DFT results

formula; symmetry; system; measured; functional; remark; result
MoS3SeTi; No. 156; -; -; DFT (LDA); -; "C44 10.37 GPa; Poisson's ratio (Voigt–Reuss–Hill average) 0.297"
ordered Ge0.5Si0.5O2; No. 65; under biaxial strain of +1.5% in the (001) plane, other dimensions fixed; -; PET-OMat-S (machine-learned potential); -; "ΔE vs. the undeformed cell 5.398 meV atom⁻¹; avg. in-plane stress (+ = tension) 6.191 GPa"
GePtSiTi; No. 31; uniaxial [100] strain of +3%, laterally clamped; -; DFT-r2SCAN; -; "mean nearest-neighbor separation 2.568 angstrom; shortest Ge–neighbor distance in the first coordination shell 2.573 angstrom; maximum first-shell bond length around germanium 2.738 angstrom"
hexagonal B2Re; -; under uniaxial strain of -2% in the [1-100] direction; unstrained B2Re (P63/mmc): volume = 9.08 Å³/atom (diffraction); DFT-PBEsol; -; mean atomic volume 8.9 Å^3/atom
molybdenum tantalum arsenide MoTaAs3; No. 12; under uniaxial strain of -0.5% in the [100] direction; -; DFT-PBE; -; mean atomic volume 18.3 Å^3/atom
AlGa2P2Sb; No. 44; -; -; DFT-PBEsol; -; maximum first-shell bond length around gallium 2.579 angstrom
cadmium platinum fluoride CdPtF6; No. 148; -; volume = 13.82 Å³/atom (diffraction); PET-OMAD-S (machine-learned potential); -; mean atomic volume 14.0 Å^3/atom
ordered LiCl0.75Br0.25; No. 65; -; -; revPBE; -; mean atomic volume 19.1 Å^3/atom
RbLi6BiO6; R-3m; -; -; MACE-MPA-0 (machine-learned potential); -; compression modulus 89 GPa
LaIr3 intermetallic; No. 166; -; -; optB88-vdW; doubtful: the average over energy may be far from the value at the Fermi level itself, and can even change the other way; DOS within ~0.4 eV of EF 0.855 states/eV per atom
CoGe2Ni3Si2; No. 25; under uniaxial strain of -3.6% in the [010] direction; -; PET-OMat-S (machine-learned potential); doubtful; "ΔE vs. the undeformed cell 1.282 meV atom⁻¹; stress along the uniaxial loading direction (positive for tension) -1.091 GPa"
ordered Ba0.5Ca0.5Mg2As2; No. 10; biaxially strained by -1.6% in the (001) plane; -; HSE06@PBE; -; calculated Eg 1.63 eV
scandium aluminum nitride Sc2AlN3; No. 12; -; -; DFT-PBEsol; doubtful: the gap is so narrow that the bands may be inverted; orientationally averaged effective hole mass (harmonic average) 0.402 mₑ
tetragonal BaO3Ti; -; biaxially strained by +1% in the (110) plane; unstrained BaO3Ti (P4mm): volume = 12.81 Å³/atom (298 K, diffraction); DFT-PBE; -; mean atomic volume 13.7 Å^3/atom
Co3NiTi2 intermetallic; No. 38; -; -; EAM (force field); -; compression modulus 142 GPa
Sc2InAl2N5; Imm2; Imm2 order with 68% unlike pairs; -; PET-OMat-S (machine-learned potential); -; mean atomic volume 10.7 Å^3/atom
CsNaTa2O6; P4/mmm; -; -; SevenNet-l3i5+D3(BJ) (machine-learned potential); -; formation energy per atom -2.57 eV/atom
manganese oxide MnO; No. 131; -; -; DFT (LDA); not the ground state; softest optical mode frequency at q = 0 (negative if unstable) 196.6 cm-1
cobalt nickel silicide Co3NiSi8; No. 12; uniaxial [001] strain of -3.6%, laterally clamped; -; GFN1-xTB (tight binding); -; "ΔE vs. the undeformed cell 12.63 meV atom⁻¹; stress along the uniaxial loading direction (positive for tension) -8.777 GPa"
Ag; -; uniaxial [001] strain of +2%, laterally clamped; -; PET-OMat-S (machine-learned potential); -; "ΔE vs. the undeformed cell 2.371 meV atom⁻¹; stress along the uniaxial loading direction (positive for tension) 2.066 GPa"
rock-salt AgBr; -; biaxially strained by +0.5% in the (111) plane; unstrained AgBr (Fm-3m): band gap = 2.8 eV (probably optical gap); AM05; -; calculated Eg 0.87 eV
antiperovskite Ca3OSn; -; -; a = 4.827 Å (single crystal, 295 K, single-crystal X-ray diffraction); DFT-PBE; -; "ρ_calc 3.713 g/cc; mean nearest-neighbor separation 2.625 angstrom; a 4.849 angstrom; ⟨d⟩ from the Ca site to its 2 NNs 2.424 angstrom"
Pb6S3SeTe2; No. 12; biaxially strained by +0.5% in the (100) plane; -; DFT (LDA); -; mean atomic volume 27.5 Å^3/atom
PdTe2; Pa-3; -; -; SevenNet-0 (machine-learned potential); -; "GH 6.62 GPa; isotropic Young's modulus in the Voigt–Reuss–Hill (VRH) scheme 19.24 GPa; C11 77.91 GPa; C12 65.70 GPa; C44 6.98 GPa; Poisson's ratio (Voigt–Reuss–Hill average) 0.454"